Computed values

Within HSEsol, K2SrBr4 (space group I-42d) is found to have a computed electronic band gap of 5.4 eV. Sr2AsCl (space group R-3m) was studied in HSEsol, where its computed electronic band gap equals 1.9 eV. Li2MnVF6 (space group R3) was studied in r2SCAN+U, where its computed electronic band gap equals 2.9 eV. Within G0W0 with spin-orbit coupling, CsAuF4 (space group Immm) is found to have a computed electronic band gap of 6.5 eV. Rb2Ag2ZrS4 (space group C222) was studied in hybrid DFT (HSE06), where its computed electronic band gap equals 3.0 eV. Within DFT (r2SCAN), Fe3V2O8 (space group R-3m) is found to have a computed electronic band gap of 0.0 eV. KHSO4 (space group P21) (start: r²SCAN) was studied in GW (G0W0 from r2SCAN), where its computed electronic band gap equals 9.6 eV. K4PbO4 (space group P-42_1c) was studied in hybrid DFT (HSE06), where its computed electronic band gap equals 3.2 eV. Within DFT (r2SCAN), YSc2Ge (space group P4/mmm) is found to have a computed electronic band gap of 0.0 eV. Within r2SCAN+D4, LiCl·H2O (space group Pmma) is found to have a computed electronic band gap of 6.1 eV. PbTh(BO3)2 (space group R-3) was studied in DFT (r2SCAN), where its computed electronic band gap equals 4.6 eV. Within GW (G0W0 from HSE06), KNaPdF4 (space group Pmmm) is found to have a computed electronic band gap of 5.5 eV. RaSr2Bi2 (space group Pnma) was studied in hybrid DFT (HSE06), where its computed electronic band gap equals 0.5 eV. BPS3 (space group R-3) was studied in r2SCANh, where its computed electronic band gap equals 4.0 eV. ordered Sc0.5Al0.5N (space group R-3m) was studied in hybrid DFT (HSE06), where its computed electronic band gap equals 1.9 eV. Within hybrid DFT (HSE06), CsNaPdH2 (space group Cmcm) is found to have a computed electronic band gap of 0.8 eV. Within hybrid DFT (HSE06), NbOI2 (space group C2) is found to have a computed electronic band gap of 1.6 eV. When NbOI2 (C2) is measured, the optical gap is 1.74 eV (nanostructure, 100 nm, optical absorption). Cs2RbTe2 (space group R-3m) was studied in r2SCAN+rVV10, where its computed electronic band gap equals 1.4 eV. Within DFT (PBE), LaSbTe (space group Pnma) is found to have a computed electronic band gap of 0.2 eV. ArCsZnCl3 (space group P-1) was studied in hybrid DFT (HSE06), where its computed electronic band gap equals 6.0 eV. Within hybrid DFT (HSE06), SrSnI4 (space group C2/m) is found to have a computed electronic band gap of 2.8 eV. Within hybrid DFT (HSE06), CsAu (space group P2_13) is found to have a computed electronic band gap of 2.6 eV. Experimentally, CsAu (CsCl type, Pm-3m) has an optical gap of 2.6 eV (298 K). KHo2CuSe4 (space group Cmcm) was studied in hybrid DFT (HSE06) (remark: 4f levels left out), where its computed electronic band gap equals 1.7 eV. SrFe2O4 (space group P2_1/m) was studied in r2SCAN+U, where its computed electronic band gap equals 1.9 eV. Within r2SCAN+rVV10, rhombohedral LaOF (space group R-3m) is found to have a computed electronic band gap of 4.6 eV. Within DFT (PBE), full-Heusler Ru2TiSi is found to have a computed electronic band gap of 0.0 eV. Measurements on it find a band gap of 0.24 eV (polycrystal). ZnPt(CN)2 (space group Cmcm) was studied in DFT (PBEsol), where its computed electronic band gap equals 0.0 eV. Within hybrid DFT (HSE06), Pb5O4S (space group P2_1/m) is found to have a computed electronic band gap of 1.9 eV. Within hybrid DFT (HSE06), BiSc3Te3 (space group P2_1/m) is found to have a computed electronic band gap of 0.1 eV. Within hybrid DFT (HSE06), Cu2ZnSiTe4 (space group Pc) is found to have a computed electronic band gap of 1.4 eV. When Cu2ZnSiTe4 (stannite, I-42m) is measured, the band gap is 1.47 eV (300 K, direct). Within DD-r2SCANH with spin-orbit coupling, BaSi5PN9 (space group Cm) is found to have a computed electronic band gap of 6.2 eV. NaCuSc2S4 (space group Cmcm) was studied in r2SCAN+rVV10, where its computed electronic band gap equals 0.8 eV.